Within PET-OMat-S (machine-learned potential), Na3CuO2 in Ibam ((001) biaxial strain, ε = -1.6%) is found to have a cell volume per atom of 13.8 Å³/atom.
MgSiN2 in R-3m was studied in LDA, where its cell volume per atom equals 8.2 Å³/atom.
CrSi2-type TaGe2 was studied in r²SCAN, where its cell volume per atom equals 16.0 Å³/atom. Measurements on it find a volume of 15.79 Å³/atom (diffraction).
Within SevenNet-0 (machine-learned potential), CaMn2As2 in P-3m1 ((0001) biaxial strain, ε = +2%) is found to have a cell volume per atom of 19.9 Å³/atom.
Zr3Si3N8 in R3 was studied in r²SCAN, where its cell volume per atom equals 11.8 Å³/atom.
HfSnN2F2 in P-4m2 was studied in rVV10, where its cell volume per atom equals 12.4 Å³/atom.
ordered GeS0.5Se0.5 in R-3m was studied in SevenNet-0 (machine-learned potential), where its cell volume per atom equals 21.7 Å³/atom.
Within GGA-PBEsol, PtCo3SiS2 in R-3m is found to have a cell volume per atom of 13.1 Å³/atom.